Computed values

- AuIrS2 [R-3m], on the lattice of AgIrS2: optB88-vdW calculated smallest direct gap 1.131 eV
- Ca2V2O7 [P-1], +3% uniaxial strain along [010]: LDA calculated smallest direct gap 2.825 eV [experiment: unstrained Ca2V2O7 (P-1): band gap = 2.67 eV (powder, UV-visible absorption edge)]
- N₂PSnZr₄ [P6̄m2]: PBEsol elastic constant C33 304.1 GPa, elastic constant C44 122.3 GPa, Poisson's ratio (Hill average) 0.261, longitudinal speed of sound in a polycrystal 6.491 km/s, transverse speed of sound in a polycrystal 3.692 km/s, elastic Debye temperature 486.3 K
- As₃Ga₂In₃P₂ [R3m]: PBEsol (remark: without LO-TO splitting) highest zone-center phonon 348 cm-1